DFT results

Compound; Symmetry; Case; lab value; Theory; Remark; Result
Cd2 K1 Li2 O4 Rb1; Cm; -; -; vdW-DF-cx; -; directional harmonic mean hole mass ⟨1/mh*⟩⁻¹ 0.953 m₀
Nb3CoAl3Ge2 (niobium cobalt aluminum germanide); P-62m; -; -; r2SCAN; -; density of states N(E) averaged over approximately EF ± 0.2 eV 0.387 states/eV per atom
Bi1 Ir4 P4 Sb3; P1; -; -; r2SCAN; -; mean atomic volume 19.0 Å3/atom
SrRuFeGe2 (strontium ruthenium iron germanide); F222; -; -; MACE-MPA-0 (machine-learned potential); -; mean atomic volume 19.3 Å3/atom
Ir2CuAgAl4 intermetallic; C222; -; -; PET-OMat-S (machine-learned potential); -; wavenumber of the lowest-lying optical phonon at the Brillouin zone centre (negative if imaginary) 86.76 cm-1
Al2 Cu2 S2 Se1 Te1; P1; -; -; vdW-DF-cx; doubtful: it includes the strain energy of another functional's geometry; formation energy -0.64 eV/atom
ScGaAl2N4 (scandium gallium aluminum nitride); P-42m; -; -; SCAN; doubtful: it includes the strain energy of another functional's geometry; formation energy -1.34 eV/atom
Rh9 Sb2 Ti1; P-3m1; -; -; r2SCAN; -; wavenumber of the lowest-lying optical phonon at the Brillouin zone centre (negative if imaginary) 80.01 cm-1
WAu5 intermetallic; R32; -; -; LDA; doubtful: it includes the strain energy of another functional's geometry; formation energy 0.35 eV/atom
Cd1 Mg1 S1 Se1; P3m1; P = 8 GPa; -; LDA; -; mean atomic volume 22.0 Å3/atom
AgAlO2 (silver aluminum oxide); P63/mmc; +2.25% shear deformation between [11-20] and [0001]; -; PBEsol; -; "strain energy 0.354 meV per atom; shearing stress (τ) 0.444 GPa"
MgAl5 intermetallic; P-62m; -; -; r2SCAN; -; mean atomic volume 16.9 Å3/atom
LaInSi2; P-3m1; -; -; PET-MAD-S 1.6 (machine-learned potential); -; wavenumber of the lowest-lying optical phonon at the Brillouin zone centre (negative if imaginary) 55.47 cm-1
InAlTe3; R3c; -; -; PBEsol; -; compression modulus 52 GPa
w-BN; P63mc; -3% uniaxial strain along [11-20]; BN (hexagonal (layered), P63/mmc): smallest direct gap = 6.42 eV (film, 300 K, photocurrent excitation spectroscopy); DD-r2SCANH; -; calculated lowest direct bandgap 10.55 eV
Ti4TaV3Mn2 intermetallic; Amm2; uniaxially strained by +1% along [100]; -; PBEsol; without LO-TO splitting; highest optical phonon frequency at Γ 310 cm-1
Ta2W3IrAl2 intermetallic; P4mm; -; -; PBEsol; -; compression modulus 238 GPa
SnBiSe3 (tin bismuth selenide); R-3; -; -; BEEF-vdW; -; effective mass of electrons 0.12 m₀
As2 P10 Ru3; P1; -; -; PBEsol; -; effective mass of electrons 0.44 m₀
RhSn intermetallic; P63/mmc; constrained to the RhBi lattice; -; WC; -; "density of states N(E) averaged over approximately EF ± 0.2 eV 0.487 states/eV per atom; average band velocity magnitude at EF 6.305 10⁵ m/s"
LuNiAs; P63/mmc; -; -; PBEsol; -; mean atomic volume 16.8 Å3/atom
Nb5Mo intermetallic; Cmmm; uniaxially strained by -1.2% along [010]; -; LDA (VWN); -; density of states N(E) averaged over approximately EF ± 0.2 eV 1.265 states/eV per atom
As1 Sb1 Si1 Zn1; Cc; -; -; HSE06; -; calculated band gap Eg 1.45 eV
C5 Si3 Ta2; P3m1; uniaxially strained by -2.25% along [0001]; -; SevenNet-l3i5 (machine-learned potential); -; mean atomic volume 11.8 Å3/atom
2H-Ag; -; -; volume = 17.81 Å³/atom (diffraction); r2SCAN+SOC; -; mean atomic volume 17.3 Å3/atom
Nb1 Pt2 S2 Se4; P3m1; -; -; HSE06+D3(BJ); -; density of states N(E) averaged over approximately EF ± 0.2 eV 0.156 states/eV per atom
C1 P1 Sb2 Zr4; P-3m1; -; -; HSE06; -; wavenumber of the lowest-lying optical phonon at the Brillouin zone centre (negative if imaginary) 89.24 cm-1
As1 B4 N2 P1; P3m1; -; -; PBEsol; -; wavenumber of the lowest-lying optical phonon at the Brillouin zone centre (negative if imaginary) 127.5 cm-1
Ga3 Ge1 Mg6 Si2; C2; -; -; r2SCAN; -; density of states N(E) averaged over approximately EF ± 0.4 eV 0.180 states/eV per atom
Cu2InGa; P4/mmm; on the lattice of Ir2InGa; -; PBEsol; without LO-TO splitting; highest optical phonon frequency at Γ 168 cm-1
Al5 Sb3 Te3; Pmm2; -; -; rMS-RPBEl; -; effective mass of electrons 0.22 m₀
NbZrCN; Pmm2; -; -; PBEsol; without LO-TO splitting; highest optical phonon frequency at Γ 719 cm-1